Simulation summary

r2SCAN predicts that a dilute Ta solute in rhombohedral ordered Hf$_{0.75}$Ti$_{0.25}$N in R-3m, rhombohedral has a solution energy of Ta of -0.52 eV, a solution enthalpy ΔH$_{sol}$ of Ta at the solid solubility limit of 0.44 eV and a volume change per Ta solute atom of 1.8 Å³.
r2SCAN gives the (010) surface plane of monoclinic HfW$_{2}$O$_{8}$ (hafnium tungstate) in P2/c, monoclinic an ionization energy of 9.16 eV.
PBEsol predicts that orthorhombic MoPt$_{3}$Si$_{4}$ in Pnma, orthorhombic has a shear modulus μ of 95 GPa and a Young modulus of 247 GPa.
r2SCAN predicts that GaAlAsP in R3m has a formation energy from the elements of -0.57 eV atom⁻¹.
r2SCAN gives orthorhombic Ba$_{2}$GeN in Pnma, orthorhombic a mass density of 5.33 g/cm³, an energy relative to the most stable decomposition products of 32 meV atom⁻¹, a crystal binding energy relative to isolated atoms of 3.87 eV atom⁻¹ and a density of states at the Fermi energy of 0.76 per eV per atom.
RPBE predicts that the (011) surface of Pr3Cu4Sn4 in Immm has a ΔE_C (RPBE) of 3.42 eV.
r2SCAN gives orthorhombic In$_{5}$As$_{3}$S$_{3}$ in Pmm2, orthorhombic a cell volume per atom of 28.6 Å3/atom.
r²SCAN+rVV10 gives CoSb16Si15Te48 in R3 a formation energy from the elements of -0.13 eV atom⁻¹.
HSE06 gives rhombohedral Ba$_{3}$Lu$_{4}$O$_{9}$ in R3, rhombohedral a calculated VBM–CBM gap of 5.00 eV. As measured, it has a band gap of 5.64 eV (powder, diffuse reflectance).
r2SCAN predicts that tetragonal In$_{2}$AsS in P4/mmm, tetragonal has a mass density of 6.25 g/cm³, an energy relative to the most stable decomposition products of 109 meV atom⁻¹, a crystal binding energy relative to isolated atoms of 3.09 eV atom⁻¹ and a density of states at the Fermi energy of 0.23 per eV per atom.
PBEsol predicts that rhombohedral Li$_{6}$Ag$_{2}$Sn in R-3m, rhombohedral has a formation energy from the elements of -0.27 eV atom⁻¹.
r²SCAN+rVV10 predicts that paraelectric antimony sulfoiodide has an incompressibility of 22 GPa.
r2SCAN predicts that monoclinic La$_{6}$Ga$_{11}$TaO$_{28}$ (11-1) in C2, monoclinic has an E$_{surf}$ of 1.05 J m-2.
r²SCAN+U+rVV10 predicts that orthorhombic W$_{3}$O$_{8}$ in Pbam, orthorhombic has an incompressibility of 197 GPa.
G0W0@r²SCAN gives orthorhombic TiTaSbO$_{6}$ in Pna2$_{1}$, orthorhombic (start: r²SCAN) a minimum direct G0W0 band gap (r2SCAN starting point) of 3.94 eV and a ΔE$_{g}$ (direct minus fundamental, G0W0 from r²SCAN) of 0.12 eV.
r²SCANh gives orthorhombic Ba$_{4}$In$_{6}$O$_{13}$ in Iba2, orthorhombic a cell volume per atom of 15.7 Å3/atom. In experiments on Ba4In6O13 (Iba2), the volume is 15.51 Å³/atom (diffraction).
HSE06 gives clinoenstatite-type magnesium metagermanate a calculated direct band gap of 4.67 eV. Experimentally, MgGeO3 (Pbca) has an optical gap of 5.68 eV (polycrystal, 295 K, diffuse reflectance).
r2SCAN gives H in an interstitial position in orthorhombic ordered In$_{0.5}$Ga$_{0.5}$N in Pmc2$_{1}$, orthorhombic an excess volume of the cell with one added H atom over the pristine cell of 12.3 Å³ and a total magnetic moment of the cell with one extra H atom relative to the pristine cell of 0.00 μB.
r2SCAN gives RbK2SmV2O8 in P-3m1 a cell volume per atom of 17.1 Å3/atom.
r2SCAN gives AgHf2N in Cmcm, #63 an incompressibility of 161 GPa.
r2SCAN gives tetragonal DyCuBi$_{2}$ in P4/nmm, tetragonal a formation energy from the elements of -0.47 eV atom⁻¹.
r2SCAN gives cubic Mg$_{31}$TlGe$_{16}$ in I-43m, cubic a shear modulus μ of 42 GPa and a Young modulus of 100 GPa.
r2SCAN predicts that trigonal Mn$_{4}$Fe$_{2}$Ga$_{3}$ in P-3m1, trigonal has an incompressibility of 98 GPa.
r2SCAN predicts that the (110) surface of CaMgAu5 in I-4m2 has a COOH adsorption energy (r2SCAN) of -1.20 eV, a HCOO adsorption energy (r2SCAN) of -2.46 eV and an E$_{ads}$(COOH) − E$_{ads}$(HCOO) (r2SCAN) of 1.257 eV.
r2SCAN predicts that GdPd2Si2 in I4/mmm has an incompressibility of 139 GPa.
r²SCAN+U gives tetragonal Co$_{2}$FeO$_{4}$ (iron cobaltite) in P4$_{3}$22, tetragonal a mass density of 5.32 g/cm³.
PBEsol predicts that ScHf6N in C2/c has a shear modulus μ of 69 GPa and a Young modulus of 173 GPa.
r²SCAN+D4 gives triclinic Sm$_{2}$(SeO$_{3}$)$_{3}$ (samarium selenite) in P-1, triclinic a shear modulus μ of 28 GPa and a Young modulus of 70 GPa.
r²SCAN+rVV10 predicts that orthorhombic Y$_{3}$TaN$_{4}$ in Cmmm, orthorhombic has a formation energy from the elements of -1.82 eV atom⁻¹.
r2SCAN gives orthorhombic Er$_{2}$Cu$_{3}$Si (102) in Pmm2, orthorhombic (remark: on the CuSi side of (102), next to Cu and Er) a DFT-r2SCAN energy of side-by-side CO$_{2}$ dissociation products of -2.93 eV.
r2SCAN predicts that the (120) surface of Zr3Ge in P42/n has an E$_{surf}$ of 1.77 J m-2.
r2SCAN gives perovskite CaRhO$_{3}$ (121) (slab: large) an OH adsorption energy (r2SCAN) of -0.45 eV, an OOH adsorption energy (r2SCAN) of 2.81 eV and an E$_{ads}$(OH) − E$_{ads}$(OOH) (r2SCAN) of -3.265 eV.